First-principles data

We ran MS2 on a sheet of SnPtS4 [C2/m] (1 layer) and found that its E_vac − E_VBM is 6.3 eV.
We ran LDA on an orthorhombic ScNbSi₂(100) slab [Pmn2₁, orthorhombic] (slab thickness = 3.7 Å) and found that its E_vac − E_VBM is 4.0 eV.
When As substituting for Ge in Ti2Ta2Si3Ge [Pm] (1 in 4) is calculated with GGA-PBE, the ΔE_sub is -0.1 eV.
We ran GGA-PBE on Br substituting for Se in ScSe [I4/mmm] (under -1.6% of biaxial strain in the (001) plane, 1 in 16) and found that its ΔE_sub is 1.6 eV.
We ran PBE+D3 on a neutral Sn vacancy in α-SnO [P4/nmm] (32-atom cell) and found that its D(E) averaged from about 0.4 eV below to about 0.4 eV above EF is 0.137 states/eV per atom.
When a Pd dopant on a Li site (site 1 of 2) in rhombohedral Li₂TaNbO₆ [R3, rhombohedral] (on 1 of 8 sublattice sites) is calculated with GGA-PBE, the total spin magnetic moment of the cell is 1 μ_B and the largest atomic spin magnetic moment is 0.739 μ_B.
When cubic La₃YAl₄O₁₂ [Im3̄m, cubic] is calculated with SevenNet-0 (machine-learned potential) (remark: doubtful: the cell and its end members may not have kept one structure), the mixing enthalpy with respect to Pm3̄m LaAlO₃ and Pm3̄m YAlO₃ is 1.903 meV per atom.
We ran GGA-PBE on a neutral P vacancy (site 1 of 6) in In5AlP6 [P3m1] (36-atom cell) and found that its average outward displacement of the defect's nearest neighbors is -0.270 Å and its displacement d_max of the most displaced host atom is 0.297 Å.
We ran PBE+D3 on a cubic SnS₂(001) slab [Fd3̄m, cubic] (slab thickness = 10.4 Å) and found that its E_vac − E_CBM is 5.0 eV. As measured, SnS2 (2H polytype, hexagonal layered, P-3m1) has an electron affinity of 4.16 eV (single crystal, (001) face, 300 K, IPES and XPS secondary electron cut-off).
When the neutral Se vacancy in pyrite-type OsSe₂ (supercell of 24 atoms, under osmium-rich conditions) is calculated with GGA-PBEsol, the formation energy E_f is 4.2 eV.
We ran GGA-PBEsol on a hexagonal-diamond Ge(0001) slab [P6₃/mmc, hexagonal] (H-capped slab of thickness 13.2 Å) and found that its E_vac − E_CBM is 4.2 eV.
When Na4Mg4SbP3 [Cm] is calculated with r²SCAN, the V/N is 27 A^3/atom.
When the (11-20) surface of WC-type VN [P-6m2] (4.1 Å film) is calculated with GGA-PBEsol, the D(E) averaged from about 0.2 eV below to about 0.2 eV above EF is 1.011 states/eV per atom.
We ran GGA-PBE on an orthorhombic AuCu₂Sn(100) slab [Ama2, orthorhombic] (slab thickness = 6.5 Å) and found that its vacuum work function is 4.6 eV.
We ran GGA-PBEsol on a trigonal Ni₂In₃(0001) slab [P3̄m1, trigonal] (slab thickness = 10.6 Å) and found that its vacuum work function is 4.2 eV.
We ran r²SCAN on the (11-20) surface of PdAu [R-3m] (7.1 Å film) and found that its D(E) averaged from about 0.2 eV below to about 0.2 eV above EF is 0.639 states/eV per atom.
We ran GGA-PBE on a rhombohedral NiCoSi₄(112̄0) slab [R3̄m, rhombohedral] (slab thickness = 7.6 Å) and found that its vacuum work function is 4.9 eV.
When a rhombohedral ZnSnAsSb(112̄0) slab [R3m, rhombohedral] (slab thickness = 10.6 Å) is calculated with PBE+D3(BJ), the computed band gap is 0.4 eV.
We ran GGA-PBEsol on monoclinic HfZrTi₄N₆ [C2, monoclinic] and found that its average distance between Hf and its 6 nearest neighbours is 2.179 Å and its average distance between Zr and its 6 nearest neighbours is 2.208 Å.
We ran MACE-MPA-0 (machine-learned potential) on orthorhombic ordered W₀.₂₅Mo₀.₇₅C [Imm2, orthorhombic] and found that its frequency of the lowest Γ-point optical mode (negative values denote imaginary frequencies) is 144.9 cm⁻¹.
We ran GGA-PBEsol on the (11-20) surface of NiFe [R-3m] (8.7 Å film) and found that its magnetization M is 1.7 μ_B/atom.
When an orthorhombic HfPtGe₂(010) slab [Pmn2₁, orthorhombic] (slab thickness = 11.7 Å) is calculated with GGA-PBE, the surface formation energy is 1.2 J/m^2.
We ran PW91 on the (100) surface of Mg5ZnO6 [C2/m] (4.5 Å film) (remark: doubtful: it includes the strain energy of another functional's geometry) and found that its surface formation energy is 2.4 J/m^2.
We ran GGA-PBEsol on Pb substituting for Al (site 2 of 4) in GaAl4PSb4 [R3m] (1 in 16) (remark: doubtful: the moment doesn't fit the electron count, so bands are partly filled on this k-mesh) and found that its total spin magnetic moment of the cell is 0.556 μ_B and its largest atomic spin magnetic moment is 0.065 μ_B.
When MnAl12 [Im-3] is calculated with r²SCAN, the V/N is 16 A^3/atom.
We ran PBE+D4 on a thin (101̄0)-oriented layer of ZnO (around 8 angstroms thick, outermost oxygen swapped out for selenium) and found that its vacuum work function is 4.1 eV.
When a (10-10) film of MnSb (about 10 Å thick, with Bi for the outermost Sb) is calculated with WC, the D(E) averaged from about 0.2 eV below to about 0.2 eV above EF is 0.647 states/eV per atom, the spin polarization near the Fermi level is 7.53 % and the largest atomic spin magnetic moment is 3.279 μ_B.
When monoclinic Mg₃SnPb₂S₃Se₃ [Cm, monoclinic] is calculated with PET-OMat-S (machine-learned potential), the polycrystalline shear modulus in the Voigt-Reuss-Hill approximation is 27.53 GPa, the VRH-averaged elastic modulus E is 69.95 GPa, the frequency of the highest optical mode at Γ in the computed cell is 230.3 cm⁻¹ and the mixing enthalpy with respect to R3m MgPbSSe and R3m MgSnSSe is 0.216 meV per atom.
When an orthorhombic HfSiO₄(010) slab [Cmmm, orthorhombic] (slab thickness = 16.3 Å) is calculated with GGA-PBEsol, the average distance from each atom to its closest neighbor is 1.848 Å, the film thickness t from the outermost nuclear positions is 15.48 Å and the minimum distance between any two atoms is 1.743 Å.
We ran GGA-PBEsol on a zinc blende GaP(110) slab [F4̄3m, cubic] (slab thickness = 3.8 Å) and found that its surface formation energy is 0.7 J/m^2. Experiment gives it a surface energy of 1.9 J/m² (zinc-blende, (110) face).
We ran PW91 on the (11-20) surface of wurtzite MgSe [P63mc] (6.3 Å film) and found that its E_vac − E_VBM is 6.0 eV.
When a hexagonal TiS(112̄0) slab [P6̄m2, hexagonal] (slab thickness = 9.7 Å) is calculated with r²SCAN, the vacuum work function is 3.5 eV.